Ni1 Sc1 (space group Pm-3m) by r²SCAN => atomic volume 15.6 Å³/atom; vs observed: volume 15.94 Å³/atom (diffraction)
Co1 Fe3 Mn1 Ni3 (space group Pmm2), at 9 GPa by WC => net spin moment 1.66 μB per atom